Simulation summary

An isolated sheet of GeBi2SeTe3 was studied in LAK (remark: doubtful), where its electron affinity equals 4.04 eV.
Ru2IrCo in I4/mmm was studied in r2SCAN, where its density of states within about 0.4 eV of the Fermi level equals 1.207 states/eV per atom.
CoPd2Ni2 in R3m was studied in EAM (force field), where its shear modulus (Hill average) equals 53.03 GPa, its Young's modulus (Hill average) equals 143.0 GPa, its elastic constant C11 equals 246.2 GPa, its elastic constant C12 equals 121.4 GPa, its elastic constant C13 equals 104.2 GPa and its elastic constant C33 equals 260.9 GPa.
A sheet of SnSiCS (two layers, turned 180°, Sn over Sn) was studied in HSE03 (remark: doubtful: the gap is so narrow that the bands may be crossed or inverted), where its calculated band gap equals 0.05 eV.
Within PBE+D3(BJ), an isolated sheet of In2TeSe (two layers, parallel, Se over a hollow) (remark: doubtful) is found to have an ionization energy of 5.07 eV.
MnCoPtNi in P4mm was studied in PBE (remark: doubtful: it includes the strain energy of another functional's geometry), where its energy of formation equals -0.03 eV/atom.
Within WC, HfZrC2 in C2/m is found to have a volume of 12.6 Å³/atom.
Within SevenNet-l3i5 (machine-learned potential), CeLaTa2S2 in P4mm is found to have a volume of 24.0 Å³/atom.
Ti5Nb in Cm was studied in MS2 (remark: doubtful: it includes the strain energy of another functional's geometry), where its energy of formation equals 0.05 eV/atom.
Within rev-vdW-DF2, CaSnF2I2 in P4mm is found to have a volume of 24.8 Å³/atom.
Within PBE, Hg2SiGeN4 in P3m1 (1 + 1 superlattice) (remark: doubtful: it includes the strain energy of another functional's geometry) is found to have an energy of formation of 0.49 eV/atom.
Within LDA, copper indium oxide in P3m1 is found to have a density of states within about 0.4 eV of the Fermi level of 0.377 states/eV per atom.
Within PBE+D3(BJ), an isolated sheet of MoSTe (two layers, parallel, S over a hollow) (remark: doubtful) is found to have an electron affinity of 3.29 eV.
4H-Ag in P63/mmc was studied in EAM (force field), where its volume equals 17.2 Å³/atom. When Ag (P63/mmc) is measured, the volume is 18.04 Å³/atom (diffraction).
Within PET-OMat-S (machine-learned potential), SnGeSi4 in I-4m2 (1 + 1 superlattice) is found to have a shear modulus (Hill average) of 45.36 GPa, a Young's modulus (Hill average) of 111.9 GPa, a highest zone-centre vibration of the computed cell of 450.1 cm⁻¹, a Poisson's ratio (Hill average) of 0.234, a Vickers hardness (empirical estimate) of 6.849 GPa and a longitudinal speed of sound in a polycrystal of 5.999 km/s.
Within PBEsol, Ga3Sb2As in P-4m2 is found to have a density of 5.501 g/cm³, a mean distance to the nearest neighbour of 2.574 Å, a lattice constant a of 4.228 Å, a lattice constant c of 17.82 Å and a mean distance from Sb to its 4 nearest neighbours of 2.625 Å.
Within PBEsol, YIrAl in Imma is found to have a lattice constant a of 5.299 Å, a lattice constant b of 5.616 Å, a lattice constant c of 7.219 Å, a density of 9.527 g/cm³, a mean distance to the nearest neighbour of 2.761 Å and a mean distance from Al to its 6 nearest neighbours of 2.645 Å.
Within PBE, SnGeTe2 in Cm is found to have a volume of 30.8 Å³/atom.
Within rev-vdW-DF2, an isolated sheet of molybdenum diselenide (two layers, parallel, Se over a hollow) (remark: doubtful) is found to have an ionization energy of 5.31 eV.
Within PBE+D3(BJ), an isolated sheet of platinum dioxide (two layers, turned 180°, O over O) is found to have an ionization energy of 6.93 eV.
Within PBE, InGaAl4P2As4 in Pmm2 (1 + 1 superlattice) is found to have a mean distance from In to its 4 nearest neighbours of 2.600 Å.
Within PBE+D3(BJ), an isolated sheet of InGaS2 (two layers, parallel, S over a hollow) is found to have a lattice constant a of 3.723 Å, a mean distance to the nearest neighbour of 2.443 Å, a height between the outermost atoms of 12.84 Å and a spacing of the two layers' centres of 7.894 Å.
Within rev-vdW-DF2, an isolated sheet of WSeTe (two layers, parallel, Te over Se) (remark: doubtful) is found to have an ionization energy of 5.51 eV.
TiVCo4Sn2 in P4/mmm (1 + 1 superlattice) was studied in PET-OMat-S (machine-learned potential), where its energy of formation equals -0.24 eV/atom.
Cd3ZnTeSSe2 in Pm (1 + 1 superlattice) was studied in PBEsol (remark: doubtful: the cells may differ in a second way, such as a distortion that only some of them made, so their differences needn't come from the stated change), where its hole mass (harmonic mean over directions) equals 0.196 m_e.
Within PBEsol, HfZrV2Si2Ge2 in Pmm2 (2 + 2 superlattice) is found to have a density of states within about 0.4 eV of the Fermi level of 0.796 states/eV per atom.
Within PBE, HZO in I-4m2 (1 + 1 superlattice) is found to have a calculated band gap of 4.09 eV.
BaSrPt2Al2 in Pmm2 (2 + 2 superlattice) was studied in PBE, where its energy of formation equals -0.81 eV/atom.
A sheet of BiAsSe2Te (two layers, turned 180°, Te over Se) was studied in HSEsol, where its calculated smallest direct gap equals 1.028 eV.
Within GFN1-xTB (tight binding), SiGe in Pmma (2 + 2 superlattice) is found to have a volume of 23.1 Å³/atom.
Within rSCAN, Pt3As in I4/mmm is found to have a density of states within about 0.4 eV of the Fermi level of 0.500 states/eV per atom.
Within PET-MAD-S 1.6 (machine-learned potential), VWSi2C4 in P3m1 (2 + 2 superlattice) is found to have an energy of formation of 0.09 eV/atom.